* WMo2CrN4 (P3m1), -1.5% biaxial strain in the (0001) plane: PBEsol (remark: doubtful) calculated band gap Eg 0.00 eV
* Ga3Al4P7 (#160), 29% unlike-species pairs, R3m ordering: MACE-MPA-0 (machine-learned potential) E_f -0.54 eV per atom
* ErV (#187): PET-OMat-S (machine-learned potential) (remark: doubtful: it relaxed to a cell whose proportions differ from the given one's by over 8%) C11 55.62 GPa, C12 63.75 GPa, C13 44.39 GPa, C33 97.81 GPa, C44 19.70 GPa
* Se (#55): r²SCAN+rVV10 (remark: doubtful) density of states within about 0.2 eV of the Fermi energy 0.405 states/eV per atom, Fermi-surface average of vF 10.06 10⁵ m/s
* CdZn2O3 (#156): vdW-DF-C09 E_f -1.43 eV per atom
* SrCaRu2O6 (#44): WC (remark: doubtful: it includes the strain energy of another functional's geometry) E_f -2.08 eV per atom
* Rb2SiBrI5 (#107): r2SCAN mean atomic volume 39.9 Å³/atom
* Sr2ZnWO6 (Fm-3m), at 8 GPa: PBE lowest Γ-point phonon frequency excluding acoustic modes (imaginary reported as negative) -155.0 1/cm
* ScTiInC (#187), +1.8% shear, axes [0001] and [11-20]: PBEsol calculated band gap Eg 0.00 eV
* Pt5PdGe2Si (#38), +3% uniaxial deformation along [010]: PBEsol density of states within about 0.2 eV of the Fermi energy 0.214 states/eV per atom, E(ε) − E(0) 4.955 meV atom⁻¹, uniaxial stress (tension positive) 3.524 GPa
* Li3LaBi2 (#164), +1% (0001) biaxial strain: PBEsol unit-cell parameter a 4.734 Å, length of lattice vector c 7.416 Å, mass per unit volume 6.666 g/cm3, mean distance to the closest neighbouring atom 2.931 Å, minimum first-shell coordination distance d_min of La 3.317 Å, distance from La to its farthest first-shell neighbor 3.785 Å [observed: unstrained Li3LaBi2 (P-3m1): a = 4.701, c = 7.543 Å (200 K, diffraction)]
* Al2SbBi (#99): LDA (remark: doubtful) Fermi-surface average of vF 4.540 10⁵ m/s
* AuAlSSe (Cc), on the lattice of AgAlSSe: PBE electron effective mass 0.38 m0
* TaMoS2Se2 (#156), P = 3 GPa: SCAN calculated band gap Eg 0.00 eV
* Ba4SbNbS8 (C2/m), +2.4% uniaxial strain along [010]: r2SCAN (remark: doubtful) density of states within about 0.4 eV of the Fermi energy 0.182 states/eV per atom, E(ε) − E(0) 4.745 meV atom⁻¹
* Na2VOsO6 (#148): CHGNet 0.3.0 (machine-learned potential) C44 16.20 GPa, Poisson's ratio νH in the Hill approximation 0.378, isotropic aggregate VP 5.362 km s⁻¹, isotropic aggregate VS 2.377 km s⁻¹, θD^el 359.2 K
* InFeO3 (#194): PBEsol magnetic moment per atom 0.55 μB per atom
* Hf2SiN4 (#122), -2.4% (001) biaxial strain: PBE mean atomic volume 12.1 Å³/atom
* YInN2 (#123): PET-MAD-S 1.6 (machine-learned potential) mean atomic volume 13.7 Å³/atom
* Ru2Co2Cu3Al7 (P4mm), at 12 GPa: MS2 magnetic moment per atom 0.03 μB per atom
* B2NAs (R3m): PBE (remark: doubtful: it includes the strain energy of another functional's geometry) E_f 0.17 eV per atom
* K3TaNb2O9 (#8), +1% (100) biaxial strain: HSE06@PBE calculated band gap Eg 3.91 eV
* CdZnSSe (#160): PET-OMat-S (machine-learned potential) lowest Γ-point phonon frequency excluding acoustic modes (imaginary reported as negative) 48.23 1/cm
* Pb2ZrTiO6 (#99): PET-OMat-S (machine-learned potential) θD^el 312.7 K